## (010)-oriented orthorhombic TaTiO4 surface (space group Cmmm), 10.2 Å slab
PBE results
work function: 4.21 eV

## rhombohedral ZrTaC2 (space group R-3m)
PBE results
mean density of states in a window of roughly ±0.2 eV centred on EF: 0.275 states/eV per atom
average vF: 7.457 10⁵ m/s

## (110)-oriented face-centered cubic Sn surface, 3.4 Å slab
BLYP results
work function: 3.79 eV
expt.: Sn (γ): work function = 4.38 eV (outgassed surface, photoelectric threshold)

## bcc Fe (space group Im-3m)
PBEsol results
net magnetization: 2.16 μ_B/atom
expt.: saturation moment per atom = 2.2 μB (bcc, 0 K)

## SiGeO4 (space group P63mc)
PBEsol results
E_f: -2.22 eV per atom

## rhombohedral Pb4S3Se (space group R-3m), Se_S⁰ (site 1 of 2), supercell size: 32 atoms
PBEsol results
calculated gap between the highest occupied and lowest unoccupied levels: 0.154 eV

## BiSbSeTe2, Zn_Bi in a sheet, site fraction 1/4
PBE results
unit cell dimension a: 4.267 Å
lattice parameter b: 7.364 Å
distance between the outermost atomic planes: 7.277 Å
⟨d⟩ from the doped site to its 6 NNs: 3.069 Å
relative variation of the area per atom: -1.328 %

## orthorhombic IrCo5 (space group Cmmm)
PBEsol results
calculated band gap: 0.00 eV

## (110)-oriented cubic BAs surface, 20.4 Å slab
PBE results
calculated minimum vertical band gap: 1.541 eV
expt.: bulk BAs (F-43m): smallest direct gap = 4.12 eV (298 K, ellipsometry)

## Mg2SnSiN4 (space group I-4)
PBEsol results
calculated maximum bandgap in the neighbourhood of the Fermi energy: 1.969 eV
calculated gap between the highest occupied and lowest unoccupied levels: 1.969 eV

## Cu2WP2Cl2, sheet
HSE06 results
remark: doubtful
EA: 3.47 eV

## (10-10)-oriented hexagonal TaW2N3 surface (space group P-62m), 12.9 Å slab
PBE results
remark: doubtful
mean density of states in a window of roughly ±0.2 eV centred on EF: 0.494 states/eV per atom

## cinnabar HgTe (space group P3121), (10-10) surface, 14.9 Å film
PBE results
surface energy: 0.13 J m-2

## trigonal La3Sc2GaTe9 (space group P31m)
PET-MAD-S 1.6 (machine-learned potential) results
remark: doubtful: it includes the strain energy of another functional's geometry
E_f: -1.31 eV per atom

## trigonal HfSn3Se8 (space group P-3m1), freestanding sheet, 3-layer-thick film
PBE+D3(BJ) results
⟨dNN⟩: 2.700 Å
distance between the outermost atomic planes: 15.31 Å
avg. interlayer spacing: 6.049 Å

## monoclinic Bi2InSbTe6 (space group Pm), freestanding sheet, 2-layer-thick film
RPBE+D3 results
remark: doubtful
EA: 4.81 eV

## ZrPt, (001) film, about 8 Å thick, with Ni for the outermost Pt
PBE results
calculated band gap: 0.00 eV

## monoclinic Cs2LiGaHF5 (space group Cm)
PBEsol results
mean atomic volume: 16.7 Å3/atom

## rhombohedral ScSbSTe2 (space group R3m), freestanding sheet, 1 layer thick
optB88-vdW results
E_f: -0.79 eV per atom

## chalcopyrite CuGaSe2, Mg_Cu, doped at 1 in 8, biaxially strained by -1.6% in the (001) plane
PET-OMat-S (machine-learned potential) results
substitutional energy: -0.97 eV

## CuPt-ordered InAlP2 (space group R3m)
GW (G0W0@PBE) results
calculated band gap: 2.00 eV
expt.: In0.5Al0.5P (zincblende random alloy, F-43m): smallest direct gap = 2.6 eV (film, low-temperature optical absorption)

## (11-20)-oriented hexagonal TaAl surface (space group P-6m2), 4.4 Å slab
WC results
mean density of states in a window of roughly ±0.2 eV centred on EF: 0.724 states/eV per atom

## (110)-oriented tetragonal LiAgF2 surface (space group I-42d), 9.2 Å slab
HSE06@PBE results
E_vac − E_VBM: 7.78 eV

## monoclinic TaNb3P4 (space group C2)
PBEsol results
E_f: -1.09 eV per atom

## In3AlP3As (space group Cm)
PBE results
unit cell dimension a: 7.216 Å
lattice parameter b: 4.168 Å
unit-cell edge length c: 13.87 Å
density ρ: 4.359 g/cc
⟨dNN⟩: 2.533 Å
average distance between In and its 4 nearest neighbours: 2.579 Å

## HfPtS2Se2 (space group Pm), sheet, 2 layers
rev-vdW-DF2 results
remark: doubtful: the gap is so narrow that the bands may be inverted
electron effective mass m*: 0.49 m₀

## trigonal Mg2SnZn3S3Se3 (space group P31m)
PBE results
E_f: -0.77 eV per atom

## (11-20)-oriented trigonal GaAl2P3 surface (space group P3m1), 7.7 Å slab
r2SCAN results
surface energy: 0.99 J m-2

## 1T-TiSe2 (space group P-3m1), freestanding sheet, 2-layer-thick film
rev-vdW-DF2 results
work function: 5.58 eV

## hexagonal CsHgSb (space group P6_3/mmc), Ge_Sb, site fraction 1/8
PW91 results
remark: doubtful: it includes the strain energy of another functional's geometry
substitutional energy: 1.07 eV

## rhombohedral Mg2SSe (space group R3m)
r2SCAN results
remark: doubtful: it includes the strain energy of another functional's geometry
E_f: -1.55 eV per atom

## monoclinic Ta2S5 (space group C2/m)
vdW-DF-cx results
mean atomic volume: 19.6 Å3/atom